Task: estimate the r²SCAN+rVV10 result for orthorhombic iridium sesquisulfide (Pbcn, no. 60).
Answer: cell volume per atom 15.7 Å^3/atom

Q: What does DFT-r2SCAN give for Ca2LaVO6 (Cmc21)?
A: The crystal density is 4.14 g/cm³, the signed distance to the hull of all other phases (positive above) is -21 meV atom⁻¹ and the cohesive energy Ec is 6.26 eV/atom.

Task: estimate the r²SCAN+rVV10 result for tetragonal Tl2CdTiTe4 (I-42m, no. 121).
Answer: total magnetic moment per atom 0.00 μB per atom

Q: What does vdW-DF3-opt2 give for monoclinic CsAuSe3 (C2/c, no. 15)?
A: The cell volume per atom is 30.6 Å^3/atom.
In the lab, it shows a volume of 31.67 Å³/atom (diffraction).

Q: What does DFT-HSE06 give for orthorhombic cesium strontium chloride (Pnma, no. 62)?
A: The calculated minimum direct energy gap is 6.70 eV.

Q: What does DFT-r2SCAN give for monoclinic CeGd2NpO6 (Pm, no. 6)?
A: The heat of formation is -3.59 eV/atom.

Q: What does r²SCAN+U+rVV10 give for rhombohedral iron(IV) fluoride (R-3, no. 148)?
A: The heat of formation is -2.07 eV/atom.

Task: estimate the DFT-HSE06 result for CsBrF4 (I4/mcm).
Answer: cell volume per atom 23.3 Å^3/atom

Q: What does DFT-HSE06 give for tetragonal LuNbPd2Sn2 (I-42d, no. 122)?
A: The calculated E_gap is 0.91 eV.

Q: What does DFT-PBE give for cubic TiNbRu2 (Fm-3m, no. 225)?
A: The modulus of rigidity is 68 GPa and the E is 185 GPa.

Q: What does r²SCAN+D4 give for monoclinic NH2Cl3 (P21/m, no. 11)?
A: The crystal density is 1.93 g/cm³ and the signed distance to the hull of all other phases (positive above) is 257 meV atom⁻¹.

Task: estimate the DFT-PBE result for orthorhombic AuIrF7 (Imma, no. 74).
Answer: maximum atomic magnetic moment μ_max 1.03 μ_B, net magnetization 0.00 T and energy gain of the FM state over the most stable alternative spin configuration -17 meV per magnetic atom

Task: estimate the r²SCAN+U result for monoclinic Cs2V5O13 (C2, no. 5) (remark: the magnetic order is undecided).
Answer: maximum atomic magnetic moment μ_max 0.65 μ_B, net magnetization 0.03 T and energy gain of the FM state over the most stable alternative spin configuration 0.0 meV per magnetic atom

Task: estimate the DFT-r2SCAN result for LaThO2N (P3m1).
Answer: clamped-ion permittivity ε∞ computed with the r2SCAN functional 5.62

Q: What does r²SCAN+rVV10 give for rhombohedral Fe5Nb2O12 (R3, no. 146)?
A: The heat of formation is -2.07 eV/atom.

Q: What does r²SCAN+rVV10 give for tetragonal TlReCl6 (P42/mmc, no. 131)?
A: The maximum atomic magnetic moment μ_max is 1.24 μ_B, the net magnetization is 0.11 T, the absolute value of the spin polarization at EF is 100 % and the energy gain of the FM state over the most stable alternative spin configuration is 21.2 meV per magnetic atom.

Q: What does r²SCAN+D4 give for H3P2O2Cl3 (Cm)?
A: The heat of formation is -0.94 eV/atom.

Q: What does r²SCAN+U give for orthorhombic manganese metagermanate (Pmma, no. 51)?
A: The total magnetic moment per atom is 0.00 μB per atom.

Task: estimate the DFT-HSE06 result for triclinic K2Cu2GeS4 (P1, no. 1).
Answer: cell volume per atom 22.4 Å^3/atom

Q: What does r²SCAN+rVV10 give for trigonal dipotassium magnesium dicarbonate (P-3m1, no. 164)?
A: The crystal density is 2.63 g/cm³ and the cohesive energy Ec is 5.35 eV/atom.
Measurements on K2Mg(CO3)2 (amorphous) find a density of 2.39 g/cm³ (glass).

Task: estimate the DFT-PBE result for PbNb2S2 (P-3m1).
Answer: crystal density 7.06 g/cm³, signed distance to the hull of all other phases (positive above) 210 meV atom⁻¹, cohesive energy Ec 5.21 eV/atom and total density of states (TDOS) at EF 0.65 per eV per atom

Q: What does DFT-r2SCAN give for Pd2F5 (C2)?
A: The maximal altermagnetic spin-splitting energy is 0.15 eV, the average AM spin splitting is 0.031 eV and the altermagnetic (AM) stabilisation energy ΔE = min(E_non-AM) − min(EAM) is 19.5 meV per magnetic atom.

Task: estimate the r²SCAN+U result for cubic Rb2CoF6 (Fm-3m, no. 225).
Answer: cell volume per atom 16.6 Å^3/atom
As measured, it has a volume of 16.82 Å³/atom (diffraction).

Q: What does r²SCAN+rVV10 give for Pb2(BO3)Br (P321)?
A: The calculated minimum direct energy gap is 3.73 eV.
Measurements on it find a band gap of 3.33 eV (UV absorption edge).